compound  space group  theory  result  experiment
C14H12N4O5  #2  hybrid DFT (HSE06)  computed min. direct gap 2.34 eV; computed band gap with SOC 2.31 eV  -
ordered K0.5Na1.5AgAs  #6  hybrid DFT (HSE06)  computed min. direct gap 1.52 eV; computed band gap with SOC 1.18 eV  -
NaHAt  P-1  hybrid DFT (HSE06)  computed min. direct gap 4.13 eV; computed band gap with SOC 3.32 eV; computed Eg^dir (with SOC) 3.32 eV  -
Rb3AsO3  #198  hybrid DFT (HSE06)  computed min. direct gap 4.52 eV; computed band gap with SOC 4.52 eV  -
O3-type NaCrS2  R-3m  GW (G0W0@r2SCAN)  computed min. direct gap 2.75 eV; computed band gap with SOC 2.75 eV; VBM splitting between the two spin channels 0.40 eV; separation of the spin-resolved conduction band edges Ec↑ and Ec↓ 0.13 eV; quasi-particle pole strength at the valence band top 0.69; Z factor at the conduction band edge 0.69  -
TlAgGa2Cl8  #148  hybrid DFT (HSE06)  computed min. direct gap 4.94 eV; computed band gap with SOC 4.71 eV; computed Eg^dir (with SOC) 4.79 eV  -
AgCuP2S6  C2/c  hybrid DFT (HSE06)  computed min. direct gap 2.67 eV; computed band gap with SOC 2.65 eV  -
AlVWO6  #163  hybrid DFT (HSE06)  computed min. direct gap 2.60 eV; computed band gap with SOC 2.55 eV  -
AgCrSe2  #160  hybrid DFT (HSE06)  computed min. direct gap 1.92 eV  AgCrSe2 (R3m): smallest direct gap 0.84 eV (film, 100 nm, optical absorption edge)
Li5InCl8  #216  hybrid DFT (HSE06)  computed min. direct gap 3.88 eV; computed band gap with SOC 3.84 eV  -
AlVAsO6  #102  r2SCAN+U  computed min. direct gap 1.81 eV  -
Cu3(SeO3)2Cl2  #2  hybrid DFT (HSE06)  computed min. direct gap 3.17 eV  -